[revPBE] Ba2 Bi1 Fe1 S5 [#62]: m_spin(Fe) = 3.32 μB [expt.: ordered moment 3.78 μB (orthorhombic Pnma, for Fe, neutron powder diffraction)]